Compound  Symmetry  Case  Functional  Remark  Calculated smallest direct gap [eV]  experimental value
Ge2CO2  -  isolated sheet, -1.5% equibiaxial in-plane strain  GLLB-SC  -  3.729  -
Sn3Ge3N8  No. 146  -  PBE0@PBE  -  2.497  -
CdZnSe2  No. 156  ε_[1-100] = -3%, uniaxial  GLLB-SC  -  1.479  unstrained CdZnSe2 (alloy, F-43m): band gap = 2.1 eV (experimental value quoted from Adachi's 2009 compilation)
γ-P3N5  -  +2.4% (001) biaxial strain, out-of-plane dimension fixed  GGA-PBEsol  -  2.638  -
HgZnSe2  No. 156  at the lattice parameters of HgZnS2  DFT-LDA  doubtful: the gap is so narrow that the bands may be crossed or inverted  0.096  -
HfWO5  No. 31  external pressure of 8 GPa  r²SCAN  -  1.189  -
MgCd2SeTe2  No. 156  ε_[1-100] = -2.4%, uniaxial  GW (G0W0 from PBE)  -  1.530  -
SrCd4S5  No. 166  -  GGA-PBEsol  -  0.785  -